Simulation summary

SevenNet-l3i5 (machine-learned potential) predicts that monoclinic CaAl2SiO6 (space group No. 9) has a volume per atom of 10.9 Å3/atom.

PBEsol predicts that trigonal Li14Mn2O9 (space group No. 147) ((0001)-plane biaxial strain: +1%) has a volume per atom of 9.3 Å3/atom.

When C4H8N2O3 (P21) at ambient pressure is measured, the volume is 8.03 Å³/atom (90 K, diffraction). rVV10 predicts that monoclinic C4H8N2O3 (space group No. 4) (under 2 GPa pressure) has a volume per atom of 7.4 Å3/atom.

Experimentally, NiO (Fm-3m) has a volume of 9.12 Å³/atom (diffraction). BEEF-vdW predicts that NiO (space group I4/m) has a volume per atom of 11.1 Å3/atom.

r²SCAN gives rhombohedral In2Ga4AlP7 (space group No. 160) a volume per atom of 21.8 Å3/atom.

HSE06 gives Pd4In3 (space group R-3) (+2.25% uniaxial strain along [1-100]) a volume per atom of 17.2 Å3/atom.

r²SCAN gives orthorhombic TaNb2W5 (space group No. 65) a volume per atom of 16.6 Å3/atom.

MACE-MPA-0 (machine-learned potential) predicts that orthorhombic Ca2Mg2SiGe (space group No. 26) has a volume per atom of 23.1 Å3/atom.

PET-OMat-S (machine-learned potential) predicts that tetragonal Ti3Fe2Pt (space group No. 123) has a volume per atom of 13.9 Å3/atom.

Stillinger-Weber (force field) predicts that orthorhombic HgZn3S4 (space group No. 38) (atomic ordering with Imm2 symmetry) has a volume per atom of 21.2 Å3/atom.

GFN1-xTB (tight binding) gives monoclinic WSSe (space group No. 6) (+2.25% uniaxial deformation along [001]) (remark: doubtful: it relaxed to a cell whose proportions differ from the given one's by over 8%) a volume per atom of 18.2 Å3/atom.

MS-B86bl predicts that cubic MgCoIrSn (space group No. 216) has a volume per atom of 15.3 Å3/atom.